{"formula": "ω-WB₂", "xc": "LDA", "remark": "doubtful: it includes the strain energy of another functional's geometry", "enthalpy of formation [eV per atom]": -0.4}
{"formula": "TiIrO₄", "sg": "Cmmm", "case": "+1.5% uniaxial strain along [001], other dimensions held", "xc": "LDA", "calculated E_gap [eV]": 0.0}
{"formula": "CsRbZrBr₃I₃", "sg": "C2", "xc": "PET-OMAD-S (machine-learned potential)", "bulk modulus K [GPa]": 10}
{"formula": "Cd₂HgZnS₄", "sg": "P3m1", "case": "-3% uniaxial strain along [11-20]", "xc": "GW (G0W0 from PBE)", "calculated smallest direct gap [eV]": 1.164}
{"formula": "Pb₃ZrTi₂O₉", "sg": "Pm", "xc": "SevenNet-l3i5 (machine-learned potential)", "remark": "without LO-TO splitting", "highest optical phonon frequency at Γ [1/cm]": 805}
{"formula": "wurtzite HgTe", "xc": "PET-OMAD-S (machine-learned potential)", "bulk modulus K [GPa]": 38, "experimental value": "HgTe (cubic ZnS type, F-43m): bulk modulus = 44 GPa (mean cation polyhedral modulus, equals crystal's by symmetry)"}
{"formula": "ZrTaSnSe6", "sg": "P3m1", "xc": "r2SCAN+D3(BJ)", "average DOS within approximately ±0.2 eV of the Fermi level [states/eV per atom]": 0.292}
{"formula": "antifluorite Na₂O", "case": "+1.5% shear strain between [001] and [110]", "xc": "HSE06@PBE", "calculated smallest direct gap [eV]": 3.496}
{"formula": "In₄Ga₂P₃As₃", "sg": "Cm", "xc": "PBEsol", "enthalpy of formation [eV per atom]": -0.2}
{"formula": "TaSbO5", "sg": "Pm", "case": "-3% biaxial strain in the (001) plane", "xc": "PBEsol", "ε(0)": 16}
{"formula": "Mn₂Fe₃PdNi₄", "sg": "P4mm", "xc": "PBE", "volume per atom [Å^3/atom]": 12}
{"formula": "wurtzite BeO", "case": "+2.4% biaxial strain in the (10-10) plane, other dimensions held", "xc": "PBEsol", "remark": "without LO-TO splitting", "highest optical phonon frequency at Γ [1/cm]": 840, "experimental value": "unstrained BeO (bromellite, P63mc): highest zone-centre phonon = 1097 cm⁻¹ (Raman)"}
{"formula": "Ru₅Ga₃", "sg": "Cmmm", "xc": "PBE", "enthalpy of formation [eV per atom]": -0.1}
{"formula": "SnTiTe₄", "sg": "P3̄m1", "case": "at 6 GPa", "xc": "r2SCAN+rVV10", "average DOS within approximately ±0.2 eV of the Fermi level [states/eV per atom]": 0.372}
{"formula": "BaCaVO₄", "sg": "I4mm", "xc": "PBE", "remark": "doubtful: it includes the strain energy of another functional's geometry", "enthalpy of formation [eV per atom]": -2.6}
{"formula": "In₃GaTe₃Se", "sg": "Immm", "case": "+0.8% uniaxial strain along [100]", "xc": "LDA", "average DOS within approximately ±0.2 eV of the Fermi level [states/eV per atom]": 0.424}
{"formula": "Al₂AsPO₈", "sg": "I4̄", "case": "-1.2% biaxial strain in the (001) plane", "xc": "PBEsol", "volume per atom [Å^3/atom]": 16}
{"formula": "In4P3As", "sg": "Cm", "xc": "GFN1-xTB (tight binding)", "bulk modulus K [GPa]": 64}
{"formula": "SnZnGe₂N₄", "sg": "Cm", "xc": "LDA", "calculated smallest direct gap [eV]": 0.772}
{"formula": "TaVS₅", "sg": "Pmm2", "xc": "PET-MAD-S 1.6 (machine-learned potential)", "lowest zone-centre optic mode frequency (negative when imaginary) [1/cm]": 30.31}
{"formula": "PdCuSn₈", "sg": "C222", "case": "-2.4% uniaxial strain along [100]", "xc": "PBE", "distance from copper to the furthest atom in its first coordination sphere [Å]": 2.806, "mean strain normal to the load axis [%]": 1.016}
{"formula": "ordered Ge₀.₅Si₀.₅O₂", "sg": "P2₁", "case": "+3% uniaxial strain along [100], other dimensions held", "xc": "PBE", "E(ε) − E(0) [meV atom⁻¹]": 1.907, "axial stress under uniaxial loading (tensile positive) [GPa]": 1.586}
{"formula": "ordered Hf₀.₂₅Zr₀.₇₅O₂", "sg": "P4̄m2", "xc": "r2SCAN", "a-axis length [Å]": 3.592, "unit-cell parameter c [Å]": 10.43, "crystal density [g/cm^3]": 7.160, "avg. NN distance rNN [Å]": 2.070, "minimum first-shell coordination distance d_min of Zr [Å]": 2.073, "distance from zirconium to the furthest atom in its first coordination sphere [Å]": 2.074}
{"formula": "In₄As₃N", "sg": "P4̄3m", "xc": "LDA", "remark": "doubtful", "average DOS within approximately ±0.2 eV of the Fermi level [states/eV per atom]": 0.112}
{"formula": "SnCdO2", "sg": "Cm", "xc": "rev-vdW-DF2", "volume per atom [Å^3/atom]": 16}
{"formula": "HfO₂", "sg": "P4₂/nmc", "xc": "PBEsol", "remark": "without LO-TO splitting", "highest optical phonon frequency at Γ [1/cm]": 665, "experimental value": "HfO2 (monoclinic, P21/c): highest zone-centre phonon = 774 cm⁻¹ (highest Raman-active mode, Raman spectroscopy)"}
{"formula": "NbTi₂TaGe₄", "sg": "Pmmm", "case": "at 16 GPa", "xc": "r2SCAN+rVV10", "average DOS within approximately ±0.2 eV of the Fermi level [states/eV per atom]": 0.456}
{"formula": "SnO₂", "sg": "P3₂21", "xc": "PBE", "remark": "without LO-TO splitting", "highest optical phonon frequency at Γ [1/cm]": 701, "experimental value": "SnO2 (rutile, P42/mnm): highest zone-centre phonon = 779.5 cm⁻¹ (powder, 80 K, Raman spectroscopy)"}
{"formula": "InGa₅As₅Sb", "sg": "P3m1", "xc": "HSE06", "calculated smallest direct gap [eV]": 0.454}
{"formula": "Mg₂GeSiN₄", "sg": "Pc", "xc": "revPBE+D3(BJ)", "direction-averaged hole mass mh (harmonic mean) [m_e]": 1.663}
{"formula": "Mo₂VReS₈", "sg": "Pmm2", "case": "-1.2% biaxial strain in the (010) plane", "xc": "PBE+D3(BJ)", "average DOS within approximately ±0.4 eV of the Fermi level [states/eV per atom]": 0.398, "E(ε) − E(0) [meV atom⁻¹]": 3.654, "mean in-plane stress (negative in compression) [GPa]": -2.780}
{"formula": "W₂MoO₉", "sg": "Cmmm", "xc": "WC", "volume per atom [Å^3/atom]": 15}